At the DFT (PBEsol) level, SbAsV2O8 [P1] shows a ΔH_f of -1.91 eV/atom.
Experimentally, AlAs (F-43m) has a formation enthalpy of -27.8 kcal/mol, or -0.603 eV/atom (298 K). According to DFT (PBEsol), B3 aluminum arsenide has a ΔH_f of -0.43 eV/atom.
According to SevenNet-0 (machine-learned potential), ordered Na0.5Li0.5ScO2 [C2/m, #12] (remark: without LO-TO splitting) has a highest-frequency Γ mode without LO–TO splitting of 535 cm⁻¹.
In experiments on HgTe (zinc blende, F-43m), the highest zone-centre phonon is 116 cm⁻¹ (film, 1.5 K, resonant Raman scattering). At the DFT (PBE) level, wurtzite mercury telluride [P63mc, #186] (+2.4% biaxial strain in the (11-20) plane) (remark: without LO-TO splitting) shows a highest-frequency Γ mode without LO–TO splitting of 116 cm⁻¹.
According to TASK, Sn2Ge3Te5 [Cm] has a computed minimum direct band gap of 0.762 eV.
According to DFT (PBE), ordered Ga0.75Al0.25P0.75As0.25 [Cm, #8] (+1.5% biaxial strain in the (001) plane) has an electron effective mass of 0.10 m0.
At the PBE+D3 level, HgZn2SeTe2 [P3m1, #156] (-1.2% biaxial strain in the (0001) plane) shows a cell volume per atom of 28.0 Å³ per atom.
According to DFT-LDA, ordered Ge0.5Si0.5C [Pmm2, #25] has a density of states within about 0.2 eV of the Fermi energy of 0.268 states/eV per atom and an avg. Fermi velocity v_F of 7.363 10⁵ m/s.